{"compound": "rhombohedral beta-CuCNS", "method": "GGA-PBEsol", "static dielectric constant": 6}
{"compound": "Hf4NiAl", "space_group": "I422", "method": "rVV10", "atomic volume [Å^3/atom]": 19}
{"compound": "Sc2CH2", "space_group": "P-3m1", "system": "+1% equibiaxial strain in (0001)", "method": "GGA-PBEsol", "atomic volume [Å^3/atom]": 11}
{"compound": "IrRh", "space_group": "R-3m", "method": "r2SCAN+SOC", "electronic DOS in a window of about ±0.4 eV centered on the Fermi energy [states/eV per atom]": 1.127}
{"compound": "TiPt6Pd", "space_group": "P4/mmm", "system": "-2% biaxial strain in the (001) plane", "method": "MACE-MPA-0 (machine-learned potential)", "atomic volume [Å^3/atom]": 15}
{"compound": "Li3SiF7", "space_group": "Cm", "method": "QSGW", "computed smallest direct gap [eV]": 14.15}
{"compound": "Ag2ZnAsS4", "space_group": "I-42m", "method": "PET-OMAD-S (machine-learned potential)", "formation enthalpy [eV per atom]": -0.2}
{"compound": "chalcopyrite AgAlS2", "space_group": "I-42d", "method": "HSE", "computed band gap E_g [eV]": 3.2, "experimental value": "band gap = 3.19 eV (the energy of the direct band-edge exciton, at 300 K, by thermoreflectance spectroscopy, on a single crystal)"}
{"compound": "Nb4AlSiC2", "space_group": "P-6m2", "method": "rSCAN", "atomic volume [Å^3/atom]": 14}
{"compound": "MgZrIrCo", "space_group": "F-43m", "method": "HSE12", "minimum optical phonon frequency ω_min at the Γ point (imaginary modes negative) [1/cm]": 191.9}
{"compound": "V2MnIr2Ru", "space_group": "I4mm", "method": "HISS", "electronic DOS in a window of about ±0.4 eV centered on the Fermi energy [states/eV per atom]": 0.318, "near-E_F spin polarization [%]": 93.14, "maximum atom-resolved spin moment [Bohr magnetons]": 4.320}
{"compound": "Pb4Cd2S3Se3", "space_group": "C2/m", "system": "+2.25% strain along [010], no Poisson relaxation", "method": "r²SCAN", "E_strained − E_unstrained [meV per atom]": 3.884, "uniaxial normal stress (compression negative) [GPa]": 2.080}
{"compound": "rhombohedral perovskite BiAlO3", "method": "rev-vdW-DF2", "computed band gap E_g [eV]": 2.9}
{"compound": "thortveitite-type In2Ge2O7", "method": "GGA-PBEsol", "atomic volume [Å^3/atom]": 13, "experimental value": "volume = 12.73 Å³/atom (300 K, diffraction)"}
{"compound": "zircon-type LaVO4", "method": "r²SCAN", "bulk elastic modulus [GPa]": 117, "experimental value": "LaVO4 (I41/amd): bulk modulus = 93 GPa (nanostructure, high-pressure XRD)"}
{"compound": "MoCuAl2", "space_group": "P4/mmm", "method": "PET-OMat-S (machine-learned potential)", "minimum optical phonon frequency ω_min at the Γ point (imaginary modes negative) [1/cm]": 158.3}